{"formula": "C2SiTi", "sg": "P3m1, No. 156", "xc": "GGA-PBEsol", "lowest zone-center optical phonon frequency (negative if imaginary) [cm^-1]": 200.4}
{"formula": "CuCr2S2Te2", "sg": "Cm", "case": "-0.75% biaxial strain in the (100) plane", "xc": "GGA-PBEsol", "unit cell dimension a [Å]": 12.62, "lattice parameter b [Å]": 7.212, "c-axis lattice parameter [Å]": 7.313, "mass per unit volume [g/cm³]": 5.913, "mean nearest-neighbour (NN) spacing [Å]": 2.349, "minimum first-shell coordination distance d_min of Cu [Å]": 2.169}
{"formula": "cubic perovskite Br3CsPb", "xc": "PBE+D3(BJ)", "computed electronic band gap [eV]": 1.5}
{"formula": "MgNiO2", "sg": "C2/m, No. 12", "case": "+0.75% biaxial strain in the (001) plane", "xc": "r2SCAN+rVV10", "largest local spin magnetic moment μ_spin [Bohr magnetons]": 1.668}
{"formula": "LiO6RbTa2", "sg": "Pmm2, No. 25", "case": "+2% uniaxial strain along [100]", "xc": "GGA-PBEsol", "remark": "doubtful", "directionally averaged hole effective mass (harmonic mean) [m_0]": 1.750}
{"formula": "HfO6Sr2Ti", "sg": "P4/mmm, No. 123", "case": "-0.5% uniaxial strain along [100]", "xc": "r²SCAN", "remark": "doubtful", "directionally averaged hole effective mass (harmonic mean) [m_0]": 1.243}
{"formula": "InN3ScY", "sg": "I4mm, No. 107", "xc": "GGA-PBEsol", "computed smallest direct gap [eV]": 0.586}
{"formula": "TeZn", "sg": "P6_422, No. 181", "case": "+0.75% biaxial strain in the (0001) plane", "xc": "WC", "computed smallest direct gap [eV]": 0.279, "measured": "unstrained TeZn (F-43m): band gap = 2.26 eV (298 K)"}
{"formula": "LaLuO3", "sg": "P3m1, No. 156", "xc": "LDA", "computed electronic band gap [eV]": 4.0, "measured": "LaLuO3 (perovskite, Pnma): optical gap = 5.6 eV"}
{"formula": "NbS4W", "sg": "Cm, No. 8", "xc": "GGA-PBE", "remark": "doubtful: it includes the strain energy of another functional's geometry", "formation enthalpy [eV/atom]": -1.0}
{"formula": "MnFeCoNi", "sg": "P2/m", "case": "-0.75% biaxial strain in the (001) plane", "xc": "MACE-MPA-0 (machine-learned potential)", "volume [Å^3/atom]": 11}
{"formula": "Fe2CoPd", "sg": "Pmmm", "case": "-1% biaxial strain in the (010) plane", "xc": "GGA-PBEsol", "distance from cobalt to the furthest atom in its first coordination sphere [Å]": 2.907, "out-of-plane strain ε⊥ for the (010) orientation [%]": 1.588}
{"formula": "FeO6RuSb2", "sg": "C2/m, No. 12", "xc": "GGA-PBE", "mass per unit volume [g/cm³]": 6.427, "mean nearest-neighbour (NN) spacing [Å]": 2.005, "unit cell dimension a [Å]": 5.912, "lattice parameter b [Å]": 5.381, "c-axis lattice parameter [Å]": 8.063, "conventional-cell β [°]": 90.17}
{"formula": "Ga5In2P7", "sg": "R3m, No. 160", "case": "+1.5% biaxial strain in the (0001) plane, other dimensions held", "xc": "PET-OMat-S (machine-learned potential)", "strain energy [meV per atom]": 5.078, "average in-plane stress (σxx + σyy)/2 (tensile > 0) [GPa]": 2.338}
{"formula": "GeSi", "sg": "R-3m, No. 166", "case": "-1% uniaxial strain along [11-20]", "xc": "Tersoff (force field)", "lowest zone-center optical phonon frequency (negative if imaginary) [cm^-1]": 125.7}
{"formula": "S4Zr3", "sg": "Cmmm, No. 65", "case": "+3% biaxial strain in the (100) plane, other dimensions held", "xc": "GFN1-xTB (tight binding)", "average DOS within approximately ±0.2 eV of the Fermi level [states/eV per atom]": 3.951, "strain energy [meV per atom]": 18.51, "average in-plane stress (σxx + σyy)/2 (tensile > 0) [GPa]": 3.309}
{"formula": "C2NbTa", "sg": "P-6, No. 174", "xc": "GGA-PBEsol", "volume [Å^3/atom]": 12}
{"formula": "Bi8Te9", "sg": "R-3m, No. 166", "case": "-2% biaxial strain in the (0001) plane", "xc": "r2SCAN+D3(BJ)", "remark": "doubtful: the gap is so narrow that the bands may be crossed or inverted", "computed electronic band gap [eV]": 0.1}
{"formula": "As2B3InN2", "sg": "R3m, No. 160", "xc": "GGA-PBEsol", "volume [Å^3/atom]": 12}
{"formula": "GeO4Ti", "sg": "Cmmm, No. 65", "case": "-1.6% biaxial strain in the (001) plane", "xc": "GGA-PBE", "volume [Å^3/atom]": 10}
{"formula": "Al3InP4", "sg": "Amm2", "case": "Imm2 order", "xc": "revTPSS", "remark": "doubtful: it includes the strain energy of another functional's geometry", "ΔE relative to the P-43m configuration [meV per atom]": 6.674}
{"formula": "O6Sc2SrZr", "sg": "P4/mmm, No. 123", "xc": "GGA-PBEsol", "remark": "doubtful", "directionally averaged hole effective mass (harmonic mean) [m_0]": 0.966}
{"formula": "BiCs3", "sg": "Fm-3m, No. 225", "xc": "GGA-PBE", "incompressibility [GPa]": 8}
{"formula": "lonsdaleite (C)", "sg": "P6_3/mmc, No. 194", "xc": "HSE", "computed smallest direct gap [eV]": 6.321, "measured": "C (diamond, Fd-3m): smallest direct gap = 7.4 eV (298 K)"}
{"formula": "Cd4HgTe5", "sg": "R3m, No. 160", "case": "-0.8% biaxial strain in the (0001) plane", "xc": "PET-OMat-S (machine-learned potential)", "volume [Å^3/atom]": 36}
{"formula": "hexagonal Ta5Si3", "sg": "P63/mcm", "xc": "PET-MAD-S 1.6 (machine-learned potential)", "volume [Å^3/atom]": 16, "measured": "Ta5Si3 (I4/mcm): volume = 15.76 Å³/atom (diffraction)"}
{"formula": "Rb2TeCl3Br3", "sg": "R3m", "case": "+4.5% uniaxial strain along [11-20], other dimensions held", "xc": "GGA-PBEsol", "remark": "doubtful", "average electron effective mass [m_0]": 0.51}
{"formula": "Li3O4Sb", "sg": "P-43m, No. 215", "xc": "GW (G0W0 from PBE)", "computed smallest direct gap [eV]": 6.564}
{"formula": "InNaO", "sg": "F-43m, No. 216", "xc": "SevenNet-0 (machine-learned potential)", "formation enthalpy [eV/atom]": -0.6}
{"formula": "Hg3SO6", "sg": "P3121", "case": "+2.4% biaxial strain in the (0001) plane, other dimensions held", "xc": "LDA", "computed electronic band gap [eV]": 0.4}
{"formula": "rock-salt CTh", "sg": "Fm-3m, No. 225", "xc": "MACE-MPA-0 (machine-learned potential)", "volume [Å^3/atom]": 19}
{"formula": "Zn3Ga2O6", "sg": "R3m", "xc": "GGA-PBE", "remark": "doubtful", "direction-averaged optical dielectric constant": 4.823, "direction-averaged n(0)": 2.196}